First-principles data

Crystal & Space group & Case & Method & Remark & Result & experiment \\
\hline
Ba$_{2}$HfPbO$_{6}$ & P4/mmm, no. 123 & - & DFT (PBE) & doubtful: the gap is so narrow that the bands may be inverted & effective mass of electrons 0.16 m_e & - \\
byströmite (magnesium antimonate) & - & ε$_{biax}$ = +1.5% in the (001) plane & revPBE+D3(BJ) & - & calculated E$_{g}$ 1.05 eV & unstrained MgSb2O6 (P42/mnm): optical gap 4.05 eV (the middle of three measurements from 3.86 to 4.3 eV, at an unstated temperature) \\
8H-zinc sulphide & - & uniaxial strain ε = -0.75% along [0001] & DFT (PBE) & - & elastic strain energy 0.505 meV atom⁻¹; tension-positive uniaxial stress -0.862 GPa & - \\
PbCaZrHfO$_{6}$ & F$\bar{4}$3m, no. 216 & - & SevenNet-l3i5 (machine-learned potential) & - & formation energy from the elements -2.81 eV/atom & - \\
SrMgS$_{2}$ & R$\bar{3}$m, no. 166 & uniaxial strain ε = -1% along [11$\bar{2}$0] & LAK & - & elastic strain energy 0.613 meV atom⁻¹; tension-positive uniaxial stress -0.807 GPa & - \\
ScBiO$_{3}$ & R3c, no. 161 & - & DFT (PBEsol) & - & calculated smallest valence-to-conduction band gap at the same k-point 3.150 eV & - \\
Sr$_{2}$H$_{2}$ClBr & P4mm, no. 99 & uniaxial strain ε = +1.6% along [100] & HSE06@PBE & - & calculated E$_{g}$ 5.04 eV & - \\
CsCu$_{2}$Br$_{3}$ & Cmcm, no. 63 & - & HSE06 hybrid DFT & - & calculated smallest valence-to-conduction band gap at the same k-point 3.457 eV & optical gap 3.89 eV (powder, photoluminescence excitation peak at room temperature) \\
PbZnSe$_{2}$ & R$\bar{3}$m, no. 166 & under 1 GPa & MACE-MPA-0 (machine-learned potential) & - & average volume per atom 23.7 Å^3/atom & - \\
WReO$_{6}$ & P4/mbm, no. 127 & - & DFT (PBEsol) & - & cell parameter a 5.335 Å; c-axis length 7.582 Å; ρ 7.173 g cm⁻³; average nearest-neighbour interatomic distance 1.888 Å & - \\
Si$_{3}$CGe$_{2}$ & P3m1, no. 156 & under 2 GPa & DFT (PBEsol) & - & relative volume variation -2.065 % & - \\
SnSiO4 & Cmmm & +4.5% shear strain between [010] and [100] & DFT (PBE) & - & orientationally averaged effective hole mass (harmonic average) 1.676 m_e & - \\
ScLuO3 & P-3m1 & - & MACE-MPA-0 (machine-learned potential) & - & VRH shear modulus G 38.73 GPa; Hill-averaged Young's modulus 107.6 GPa; elastic modulus C$_{11}$ 271.2 GPa; elastic modulus C$_{12}$ 150.8 GPa; elastic modulus C$_{13}$ 113.0 GPa; elastic modulus C$_{33}$ 193.4 GPa & - \\
NiMn & Amm2 & - & DFT (PBEsol) & - & calculated E$_{g}$ 0.00 eV & NiMn (L1_0, P4/mmm): band gap 0 eV (a metal, no gap) \\
rock-salt ZrN & Fm-3m & - & DFT (PBE) & - & bulk modulus B$_{0}$ 250 GPa & bulk modulus 248 GPa \\
HfGeO$_{4}$ (hafnium germanate) & Pmn2$_{1}$, no. 31 & under 20 GPa & r2SCAN meta-GGA & - & average volume per atom 10.1 Å^3/atom & HfGeO4 (I41/a) at ambient pressure: volume 10.34 Å³/atom (diffraction) \\
Mg2SSe & P-4m2 & -1.6% uniaxial strain along [001] & DFT-LDA & - & elastic strain energy 0.468 meV atom⁻¹; tension-positive uniaxial stress -0.372 GPa & - \\
LiBr (lithium bromide) & P6$_{3}$/mmc, no. 194 & - & DFT (PBEsol) & - & ρ 3.653 g cm⁻³; average nearest-neighbour interatomic distance 2.703 Å; cell parameter a 3.792 Å; c-axis length 6.342 Å; closest interatomic contact involving lithium 2.703 Å & LiBr (rock-salt, Fm-3m): density 3.46 g/cm³ \\
Li$_{2}$FeP$_{2}$S$_{6}$ & P312, no. 149 & ε$_{biax}$ = +1.5% in the (0001) plane & r2SCAN+rVV10 & - & net spin moment 0.36 μB per atom & - \\
Tm$_{5}$Ni$_{6}$Cd$_{11}$ & Cmmm, no. 65 & - & DFT (PBE) & - & average volume per atom 20.0 Å^3/atom & - \\
Hf2TiMoC4 & C2/m & -1.5% uniaxial strain along [010], other dimensions held & DFT (PBEsol) & - & N(E) within ~0.2 eV of E$_{F}$ 0.340 states/eV per atom; elastic strain energy 4.661 meV atom⁻¹; tension-positive uniaxial stress -8.590 GPa & - \\
MnFe2Co & P3m1 & - & DFT (PBEsol) & - & net spin moment 0.33 μB per atom & - \\
wurtzite indium(III) arsenide & P6$_{3}$mc, no. 186 & +2.25% shear, axes [1$\bar{1}$00] and [11$\bar{2}$0] & PET-MAD-S 1.6 (machine-learned potential) & - & lowest optical phonon frequency at Γ (imaginary shown as negative) 47.16 cm⁻¹ & - \\
TaGe & I$\bar{4}$m2, no. 119 & - & PET-OMat-S (machine-learned potential) & - & average volume per atom 18.2 Å^3/atom & - \\
GeSi$_{7}$ & P$\bar{4}$m2, no. 115 & ε$_{biax}$ = -1% in the (001) plane & Tersoff (force field) & - & lowest optical phonon frequency at Γ (imaginary shown as negative) 135.5 cm⁻¹ & - \\
CdZnSSe & P3m1, no. 156 & ε$_{biax}$ = +0.75% in the (0001) plane & r2SCAN meta-GGA & - & lattice strain perpendicular to the (0001) planes -0.556 % & - \\
GeSiC$_{2}$ & P3m1, no. 156 & in the SnSiC$_{2}$ lattice & WC & - & calculated smallest valence-to-conduction band gap at the same k-point 2.666 eV & - \\
marcasite FeTe2 & Pnnm & - & DFT-LDA & - & average volume per atom 20.2 Å^3/atom & volume 21.44 Å³/atom (diffraction) \\
SiZr2TiO8 & I-4 & - & SevenNet-0 (machine-learned potential) & - & lowest optical phonon frequency at Γ (imaginary shown as negative) 126.9 cm⁻¹ & - \\
wurtzite cadmium telluride & P6$_{3}$mc, no. 186 & - & revPBE & without LO-TO splitting & highest-frequency Γ mode without LO–TO splitting 132 cm⁻¹ & CdTe (F-43m): highest zone-centre phonon 141 cm⁻¹ (Raman scattering) \\
hcp Zn & P63/mmc & -1% uniaxial strain along [0001] & TPSS & - & N(E) within ~0.2 eV of E$_{F}$ 0.197 states/eV per atom; ⟨v$_{F}$⟩ 14.58 10⁵ m/s & - \\
MgHgZn$_{2}$S$_{4}$ & P3m1, no. 156 & - & DFT (PBEsol) & - & orientationally averaged effective hole mass (harmonic average) 0.422 m_e & - \\